DFT results

* GaAlSb2 [P3m1], -1% biaxial strain in the (10-10) plane: GGA-PBEsol c lattice constant 21.01 Å, density ρ 4.963 g/cm3, average nearest-neighbor distance ⟨d_NN⟩ 2.637 Å, minimum first-shell distance around Ga 2.625 Å, longest Ga bond length in the first coordination shell 2.651 Å, ε_zz (z normal to the (10-10) plane) 0.669 %
* half-Heusler TiCoAs: GGA-PBEsol volume per atom 14.2 A^3/atom
* tetragonal HfO2 [P4_2/nmc], +0.8% biaxial strain in the (001) plane: r²SCAN calculated E_g 4.71 eV; vs expt.: unstrained HfO2 (phase not stated): band gap 5.78 eV
* NaLiSO [P3m1], at 20 GPa: GGA-PBE unit-cell parameter a 3.597 Å, c lattice constant 8.658 Å, density ρ 2.669 g/cm3, average nearest-neighbor distance ⟨d_NN⟩ 1.870 Å, minimum first-shell distance around Na 2.095 Å, longest Na bond length in the first coordination shell 2.496 Å
* rhombohedral AgIn [R-3m]: r²SCAN volume per atom 20.7 A^3/atom
* L10 NiFe [P4/mmm], +0.5% biaxial strain in the (001) plane: GGA-PBE density of electronic states g(E) within roughly 0.2 eV on either side of the Fermi level 0.640 states/eV per atom, avg. Fermi velocity v_F 4.675 10⁵ m/s, spin polarization near E_F -47.32 %, maximum local spin moment 2.645 Bohr magnetons, strain energy per atom 0.436 meV/atom, average of the two in-plane principal stresses (tension taken as positive) 1.237 GPa; vs expt.: unstrained NiFe (alloy, Fm-3m): ordered moment 2.6 μB (for Fe, neutron diffuse scattering)
* Li2NbTaO6 [R3]: GGA-PBEsol formation energy per atom -2.70 eV atom⁻¹
* vulcanite CuTe [Pmmn]: rev-vdW-DF2 formation energy per atom -0.05 eV atom⁻¹; vs expt.: formation enthalpy -23.19 kJ/mol (powder, 298 K, high-speed emf)
* rhombohedral Hf2ZrV2Se10 [R3m]: GGA-PBEsol spin polarization near E_F 41.81 %, maximum local spin moment 1.777 Bohr magnetons
* C54 TiSi2 [Fddd], +1% biaxial strain in the (001) plane: LDA density of electronic states g(E) within roughly 0.2 eV on either side of the Fermi level 0.359 states/eV per atom, strain energy per atom 2.781 meV/atom, average of the two in-plane principal stresses (tension taken as positive) 3.309 GPa
* orthorhombic Fe2PtPdNi4 [Amm2]: GGA-PBEsol density of electronic states g(E) within roughly 0.2 eV on either side of the Fermi level 0.831 states/eV per atom, spin polarization near E_F -61.65 %, maximum local spin moment 2.960 Bohr magnetons
* monoclinic In4AlGaSe3S3 [Cm], +2% biaxial strain in the (001) plane: PBE+D3(BJ) unit-cell parameter a 11.51 Å, b-axis length 3.981 Å, c lattice constant 13.16 Å, density ρ 5.233 g/cm3, average nearest-neighbor distance ⟨d_NN⟩ 2.557 Å, minimum first-shell distance around Se 2.642 Å
* Ge2COS [Cc]: MS2 (remark: doubtful: it includes the strain energy of another functional's geometry) formation energy per atom -0.16 eV atom⁻¹
* MoReTe4, 2D sheet: GGA-PBEsol workfunction 4.44 eV
* TaP [I41md], -1.5% uniaxial strain along [100]: GGA-PBEsol minimum optical phonon frequency ω_min at the Γ point (imaginary modes negative) 142.9 cm^-1
* trigonal Ga3Al3As5Sb [P3m1], -2% biaxial strain in the (0001) plane: HSE calculated E_g 0.75 eV